Calculated properties

Formula  Space group  System  experimental value  Functional  Remark  Result
silver vanadium trioxide  R3c, no. 161  -  AgVO3 (C2/c): highest zone-centre phonon = 930 cm⁻¹ (powder, ATR-FTIR)  r²SCAN+rVV10  without LO-TO splitting  highest zone-center phonon frequency 889 cm⁻¹
SrNpN<sub>3</sub>  Pm-3m, no. 221  -  -  hybrid DFT (HSE06)  -  theoretical band gap 0.83 eV
La<sub>2</sub>Rh<sub>3</sub>Cd<sub>4</sub>O<sub>2</sub>  I4/mmm, no. 139  -  -  DFT (r2SCAN)  -  net magnetic moment 0.00 μB per atom
Sc<sub>2</sub>SnN  P6<sub>3</sub>/mmc, no. 194  -  -  DFT (r2SCAN)  -  volume 16.9 Å³ per atom
cubic sodium tetraselenoantimonate  -  -  -  DFT (r2SCAN)  -  formation energy -0.88 eV per atom
LiTiIr2  Fm-3m  element: Ir  -  DFT (r2SCAN)  -  mean screening shift of Ir 4f7/2 0.25 eV
NaGeClF<sub>2</sub>  P2<sub>1</sub>/m, no. 11  -  -  hybrid DFT (HSE06)  -  theoretical least direct gap 4.28 eV
HfSnO<sub>3</sub>  R-3, no. 148  -  -  DFT (r2SCAN)  -  mean electron effective mass 0.90 electron masses